| compound | symmetry | method | volume [Å³ per atom] | observed |
|---|---|---|---|---|
| MgZn3Te4 | P-43m | DFT (PBE) | 30.7 | - |
| ordered CdS0.5Te0.5 | #156 | Stillinger-Weber (force field) | 29.1 | - |
| cubic barium zirconate | #221 | r²SCAN+D3(BJ)-ATM | 14.8 | volume = 14.73 Å³/atom (diffraction) |
| GaAl3P3As | Cm | DFT-LDA | 20.5 | - |